DFT results

[HSE06 hybrid DFT] rubidium silver zinc sulfide (RbAgZnS2) [Cmme]: theoretical largest energy gap near the Fermi level = 2.897 eV, theoretical E_gap (HOMO-LUMO) = 2.897 eV [lab value: RbAgZnS2 (alloy, I4/mmm): band gap = 2.05 eV (UV-vis diffuse reflectance)]
[HSE06 hybrid DFT] YB6 [Pm-3m], Ba substituting for Y, 1 in 4: electronic density of states near the Fermi level (within about 0.4 eV) = 0.102 states/eV per atom
[HSE06 hybrid DFT] BiAsS3(001) surface [Pnma], t_film = 6.5 Å: mean distance to the closest neighbouring atom = 2.434 Å, vertical distance between the film's topmost and bottommost nuclei = 6.440 Å, minimum nearest-neighbour distance = 2.242 Å
[MACE-MPA-0 (machine-learned potential)] Ta-Ru-Co-Zn compound TaRuCoZn [F-43m], Fe_{Ru}, 1 out of 8: substitution energy = 0.75 eV
[HSE06 hybrid DFT] cesium gold germanide (Cs3AuGe4) [Pmmn], (100) slab, t_film = 7.1 Å: CBM depth below vacuum = 1.43 eV
[r2SCAN meta-GGA] CdZn4Se3Te2(010) surface [Imm2], t_film = 4.2 Å (remark: doubtful: it includes the strain energy of another functional's geometry): surface energy γ = 0.29 J/m^2
[PET-MAD-S 1.6 (machine-learned potential)] Nb-Ru-Li-In compound Nb4Ru8Li3In [Pm-3m]: mean atomic volume = 14.6 Å^3/atom
[PBE0@PBE] HfO2 [P42/nmc], (100) surface, 3.6 Å film: CBM depth below vacuum = 1.38 eV [lab value: HfO2 (phase not stated): electron affinity = 2.7 eV]
[HSE06 hybrid DFT] Pd-Au-Cu-Sn compound Pd2AuCuSn4, (10-10) film, ca. 11 Å thick, outermost tin exchanged for indium (remark: doubtful): electronic density of states near the Fermi level (within about 0.2 eV) = 0.316 states/eV per atom
[BLYP] Ca-Ti-Ir compound CaTi2Ir2 [I4/mmm], (100) slab, t_film = 4.2 Å: theoretical electronic band gap = 0.00 eV
[PET-OMat-S (machine-learned potential)] Sr2N2Cl [C2/c], V_{N}^×, vs. pure elements, 30 atoms/cell: defect formation energy = 0.50 eV
[optB86b-vdW] Na2SO3 [P-3], V_{Na}^× (site 3 of 3), 36-site supercell: M_tot per cell = 1 μ_B, largest on-site spin moment = 0.195 μ_B
[r2SCAN+rVV10] MgSnGe2O6 [C2/c]: mean atomic volume = 14.0 Å^3/atom
[MS1] Sr-Ni-Cu compound SrNiCu2 [R3m], (11-20) slab, t_film = 4.1 Å: electronic density of states near the Fermi level (within about 0.2 eV) = 0.560 states/eV per atom
[HSE06 hybrid DFT] V-Sn compound VSn [I4/mmm], (001) slab, t_film = 7.4 Å: theoretical electronic band gap = 0.00 eV
[r2SCAN meta-GGA] yttrium palladium boride (Y2Pd6B) [P4/mmm], V_{Pd}^× (13-fold site), vs. pure elements, 36 atoms/cell: defect formation energy = 1.98 eV